We ran the study of a defect (r2SCAN, against HSE06's band edges, with one trapped carrier's self-interaction removed) on a substitutional antimony impurity at the selenium site in ordered ZnBeTe0.5Se1.5 in Pc and found that its defect formation energy at mid-gap under the most favorable growth conditions is 0.88 eV.

When BaAu2SnSe4 in P-42_1c is calculated with hybrid DFT (HSE06), the calculated minimum direct band gap is 2.57 eV and the calculated electronic band gap Eg with SOC included is 2.37 eV.

When Sc3Mg2B4F in P3m1 (no spin) is calculated with DFT (r2SCAN), the volume is 13.6 Å^3/atom.

When Ti16Ni31Pt16 in Pm (spin polarisation off) is calculated with DFT (r2SCAN), the formation energy is -0.65 eV atom⁻¹.

We ran hybrid DFT (HSE06) on Ac2O2S in P-3m1 and found that its calculated energy gap is 4.12 eV.

We ran DFT (r2SCAN) on Cs2SrTaO3F3 in R3m and found that its shear modulus is 35 GPa and its Young's modulus of elasticity is 90 GPa.

When Cd2SiS4 in I-42m is calculated with r2SCAN+rVV10, the bulk modulus B is 39 GPa.

We ran GW (G0W0 from r2SCAN) on CaBiAlTiO6 in R3 (start: r²SCAN) and found that its calculated energy gap is 4.81 eV.

We ran DFT (r2SCAN) on NaNi34Zn23GaGe5 in Cmmm and found that its formation energy is -0.22 eV atom⁻¹.

We ran a fit to the RPA's screening (on r2SCAN's bands) on AgInSi2As4 in I-4 and found that its range-separation parameter is 1.21 Å⁻¹.

We ran DFT (r2SCAN) on the (001) facet of CuV2O6 in P2_1/c and found that its E_surf is 0.65 J/m^2.

When the (001) facet of Pt5CuAs in P4/mmm is calculated with r2SCAN+rVV10, the work function is 5.29 eV.

When the (301) facet of ReCo8 in I4/mmm is calculated with DFT (r2SCAN), the E_surf is 2.43 J/m^2.

We ran r2SCAN+rVV10 on LiIn5Se4S4 in F-43m and found that its shear modulus is 19 GPa and its Young's modulus of elasticity is 51 GPa.

When BaGaSbO in P6_3mc is calculated with r2SCAN+rVV10, the magnetic moment is 0.00 μB/atom.

When 3R-MoSeS is calculated with r2SCAN+rVV10, the magnetic moment is 0.00 μB/atom.

When ordered BeSe0.5S0.5 in Pmn2_1 is calculated with hybrid DFT (HSE06), the calculated minimum direct band gap is 4.29 eV, the ρ is 3.42 g/cm³ and the energy above the lowest-energy combination of other phases is 23 meV/atom.

When hydroxylherderite (CaBe(PO4)(OH)) is calculated with DFT (r2SCAN), the volume is 10.0 Å^3/atom.

When the (001) facet of MgRh3Ge2 in Pnma is calculated with DFT (r2SCAN) (remark: on (001), O next to Mg, H to Rh), the r2SCAN E_act for H2O_ads dissociation is 0.62 eV, the ETS(H2O dissociation, r²SCAN) is -0.14 eV and the dissociative chemisorption energy of H2O with fragments on neighbouring sites at the r²SCAN level is -1.43 eV.

When ScCo2 in Fd-3m is calculated with DFT (r2SCAN), the volume is 13.7 Å^3/atom. When it is measured, the volume is 13.63 Å³/atom (diffraction).

We ran hybrid DFT (HSE06) on ordered Hg0.25Zn0.75O in Pmn2_1 and found that its volume is 13.2 Å^3/atom.

When Zn3BeO4 in Pmn2_1 is calculated with r2SCAN+rVV10, the volume is 10.2 Å^3/atom.

When interstitial H in CdSnI4 in P-3m1 is calculated with the study of a defect (r2SCAN+rVV10, against HSE06's band edges), the defect formation energy at mid-gap under the most favorable growth conditions is 1.73 eV.

We ran r2SCAN+U+rVV10 on CaNi3O6 in P6_3/m and found that its calculated minimum direct band gap is 1.05 eV.